With r2SCAN, we obtain for YbCu in Pnma an average volume per atom of 22 Å^3/atom. Experiment gives YbCu (Pnma) a volume of 23.26 Å³/atom (diffraction).

With r²SCAN+rVV10, we obtain for the (001) surface of Ti5Rh4Bi2 in I4/mmm a work function φ of 4.2 eV.

Calculations on Pt2NiB2 in R-3m, no. 166 with PBE yield an average volume per atom of 12 Å^3/atom.

With HSE06, we obtain for alpha-Cs2CdI4 in P21/m a computed band gap of 3.8 eV.

With r2SCAN, we obtain for BaSrAl6 in Pmma a mass per unit volume of 3.20 g/cc, an E_compound − E_competing phases of 32 meV/atom, a cohesive energy of 3.43 eV/atom and a total DOS at the Fermi energy of 0.36 per eV per atom.

Calculations on β-ZrNCl with HSE06+D3 yield a computed direct gap Eg^dir of 3.19 eV, a mass per unit volume of 4.68 g/cc and an E_compound − E_competing phases of -171 meV/atom. In experiments on it, the smallest direct gap is 3.4 eV (at an unstated temperature, by optical absorption).

With r2SCAN, we obtain for AlBe2LiSe4 in Pc, no. 7 a mass per unit volume of 3.85 g/cc, an E_compound − E_competing phases of 35 meV/atom and a cohesive energy of 3.93 eV/atom.

With PBE, we obtain for Cu Σ5(210) with B and Nb a work of separation W_sep of 3.09 J/m², a grain-boundary segregation energy E_seg of -1.60 eV per solute and an excess volume per GB area ΔV/A of 0.945 angstrom.

With r2SCAN, we obtain for Br|Ge3|CN at −1.1% strain with 19×10¹² electrons per cm² a Stark shift ΔEg of 14 meV and a t_CET of 1.48 nm.

Calculations on Ag-doped SnS (10^20.3 cm⁻³) grown at 700 °C with an anion share of 1 with HSE (33% exact exchange) defect energies in mass action (remark: in holes, at the solubility limit) yield a log10 doping limit (cm⁻³) of 20.26.

With HSE06, we obtain for K2NiF4 in I4/mmm a computed direct gap Eg^dir of 6.40 eV.

With PBE-D3, we obtain for HF with O=C(O)C(F)(F)C(F)F, 300 °C, 15000 Pa (remark: the pressure is the additive's, beside 1,000 Pa of HF) an energy of the helper-mediated transition state (TS) on nitride of -0.60 eV, a helper-mediated fraction of the overall rate on nitride of 0.31, an energy of the helper-assisted saddle point on oxide of 0.02 eV, a log10 of the nitride etching rate in nm min⁻¹ of -0.04 and a log10 selectivity towards nitride of 2.66.

With r2SCAN, we obtain for Fe2TbSi2 in I4/mmm, no. 139 (spin-paired calculation) a mass per unit volume of 7.35 g/cc and a total DOS at the Fermi energy of 0.68 per eV per atom.

Calculations on CdI2 in R-3m with r²SCAN+rVV10 yield an average volume per atom of 36 Å^3/atom. In the lab, CdI2 (P3m1) shows a volume of 35.47 Å³/atom (diffraction).

Calculations on CdPd2Yb2 in P4/mbm, no. 127 with r²SCAN+rVV10 yield an average volume per atom of 21 Å^3/atom.

With r²SCAN, we obtain for CuGaSe2-based alloy (CuGaS2 fraction: 27%, dopant: Na, doping level: 10^18/cm³, growth temp.: 950 °C, anion share: 0.9, Cu share: 0.9) a compensating charge density (log10 of the value in cm⁻³) of 18.05 and a dopant chemical potential relative to saturation of -0.415 eV.